DFT results

## orthorhombic Sn₃SbF₉ [Pbcm, orthorhombic]
r2SCAN results
elastic constant (C11): 19.1 GPa
elastic constant (C12): 10.4 GPa
elastic constant (C13): 12.2 GPa
elastic constant (C22): 33.3 GPa
elastic constant (C23): 16.3 GPa
elastic constant (C33): 31.8 GPa

## tetragonal Ni₅Rh₂Cu [I4/mmm, tetragonal]
r2SCAN results
nearest neighbours (Ni–Cu): 2.47 Å
nearest neighbours (Ni–Ni): 2.47 Å
nearest neighbours (Ni–Rh): 2.56 Å

## rhombohedral Ca₃Pd₇Ag₂ [R3̄m, rhombohedral]
r2SCAN results
width of hyperbolic range: 0.00 eV
mean interband ε2 from 800 to 2500 nm: 36

## rhombohedral Ba₃Pt₈Au [R3m, rhombohedral]
r2SCAN results
nearest neighbours (Pt–Pt): 2.72 Å
nearest neighbours (Pt–Au): 3.11 Å
nearest neighbours (Ba–Pt): 3.13 Å

## bcc Cu
r2SCAN results
mean Bader charge (Cu): 0.00 e

## Th3Ni4Si4 [Immm]
r2SCAN results
reflectance (450 nm): 47 %
reflectance (550 nm): 48 %
reflectance (633 nm): 47 %
reflectance (650 nm): 47 %

## orthorhombic Fe₂CuGe₂ [Pmma, orthorhombic]
r2SCAN results
volume: 14 Å³ per atom
measured: volume 13.39 Å³/atom (diffraction)

## cubic RhO₂ [Pa3̄, cubic]
r2SCAN results
nearest neighbours (Rh–O): 1.98 Å

## triclinic Fe₂B₂O₅ [P1̄, triclinic]
GW (G0W0@r²SCAN) results
calculated least direct gap: 2.90 eV
calculated band gap with spin-orbit coupling: 2.90 eV
quasiparticle weight at valence top: 0.64
quasiparticle weight at conduction bottom: 0.66
measured: band gap 3.6 eV (absorption edge from diffuse reflectance)

## tetragonal HfZr₂Ru₅Si₂ [P4/mbm, tetragonal]
r2SCAN results
energy of formation: -0.8 eV per atom

## triclinic C₆H₁₃N₃O₁₁P₂Zn₂ [P1̄, triclinic]
HSE06 results
calculated band gap: 6.1 eV

## FeCo2 [C2/m]
r2SCAN results
shear modulus: 115 GPa
Young's modulus: 288 GPa
Poisson ratio: 0.26
density: 8.54 g/cm³
hydrostatic bulk modulus: 198 GPa
universal anisotropy index: 0.67

## monoclinic Na₂GeO₂(OH)₂·5H₂O [P2₁, monoclinic]
r²SCAN+rVV10 results
electrons per atom (filled shells, H 1s): 0.4
band centre from the valence band top (filled shells, H 1s): -6.00 eV

## cubic MnRhCuSn [F4̄3m, cubic]
r²SCAN + spin-orbit coupling results
spin magnetisation: 0.81 T

## monoclinic In₂SnBi₃ [P2₁/m, monoclinic]
r²SCAN+rVV10 results
states at Fermi level with spin-orbit coupling: 0.46 per eV per atom

## monoclinic FeIrSe₄ [P2₁/c, monoclinic]
r2SCAN results
nearest neighbours (Ir–Se): 2.50 Å
nearest neighbours (Fe–Se): 2.51 Å